| Formula | Space group | Method | Volume [Å3/atom] | experiment |
|---|---|---|---|---|
| Fr3Bi | I4/mmm | PET-MAD-S 1.6 (machine-learned potential) | 58.2 | - |
| Sc5GeSe3S2 | Cm | r²SCAN | 21.2 | - |
| Mg4RhPd2Au | R-3m | PBEsol | 15.6 | - |
| Ti2Ta2C3 | P-1 | PET-MAD-S 1.6 (machine-learned potential) | 12.1 | - |
| β-tridymite SiO2 | P63/mmc | PBEsol | 17.1 | volume 15.23 Å³/atom (diffraction) |
| Ta3WCo6 | P1 | PET-OMat-S (machine-learned potential) | 13.2 | - |
| Al4InGaN2As4 | Cm | PET-OMAD-S (machine-learned potential) | 19.0 | - |
| MgAg3Ga3 | R-3 | PBEsol | 18.8 | - |
| Ti4InSiC2 | P-6m2 | r²SCAN | 13.9 | - |
| TaNb3W8 | Cm | PET-OMAD-S (machine-learned potential) | 16.3 | - |
| Ga2Al2PAs3 | Pmm2 | GFN1-xTB (tight binding) | 22.5 | - |
| SrZnO2 | R-3m | HSE06 | 19.0 | SrZnO2 (Pnma): volume 13.90 Å³/atom (diffraction) |